* Ga4AlAs5 [I-4, no. 82]: mBJ calculated minimum vertical band gap 1.809 eV; vs lab value: Al0.2Ga0.8As (alloy, F-43m): band gap = 1.76 eV (film, low temperature, -400 mV bias, photocurrent onset)
* Ga2AlN3 [Cc, no. 9]: PBE+D3(BJ) calculated minimum vertical band gap 2.321 eV; vs lab value: Ga2AlN3 (alloy, P63mc): band gap = 4.09 eV (film, photoluminescence peak)
* In2AlGaO6 [R3, no. 146], -3% biaxial strain in (0001), no Poisson relaxation: DFT (PBE) conduction-band effective mass 0.25 mₑ
* Sn3C2Ge [P3m1, no. 156]: r2SCAN+rVV10 unit-cell edge length a 3.588 Å, unit-cell edge length c 21.61 Å, calculated density 6.241 g/cm^3, mean nearest-neighbour (NN) spacing 2.313 Å, minimum distance from C to its nearest neighbors 2.181 Å, longest C bond length in the first coordination shell 2.201 Å
* ScSbSeTe2, 2D sheet: PET-OMat-S (machine-learned potential) minimum optical phonon frequency ω_min at the Γ point (imaginary modes negative) 50.54 cm-1
* Pb2SSe, 2D sheet: HSE06@PBE calculated energy band gap 1.69 eV
* LaYO3 (lanthanum yttrium oxide) [P-3m1, no. 164], under biaxial strain of -0.5% in the (10-10) plane: DFT (PBEsol) (remark: without LO-TO splitting) highest optical phonon frequency at Γ 546 cm-1
* LaFeO3 (lanthanum orthoferrite) [Pm-3m, no. 221]: DFT (PBEsol) net magnetic moment μ 0.57 μB/atom; vs lab value: LaFeO3 (orthorhombic perovskite, Pnma): saturation moment per atom = 0.0088 μB (single crystal, in a saturating field, weak ferromagnetic moment of canted antiferromagnet, bulk)
* SnSe, sheet, +0.75% biaxial strain in its plane: HSEsol electron affinity χ 3.41 eV
* ZrSiSe (zirconium silicon selenide) [P4/nmm, no. 129]: DFT (PBE) G_Hill 53.82 GPa, E_VRH 130.2 GPa, stiffness matrix element C11 225.7 GPa, stiffness matrix element C12 57.49 GPa, stiffness matrix element C13 67.43 GPa, stiffness matrix element C33 53.72 GPa
* CuMnPO4 [Cmcm, no. 63]: DFT (r2SCAN) largest local spin magnetic moment μ_spin 4.580 μ_B
* RuRh [C2], +0.5% biaxial strain in the (010) plane: PET-OMAD-S (machine-learned potential) volume per atom 13.5 Å3/atom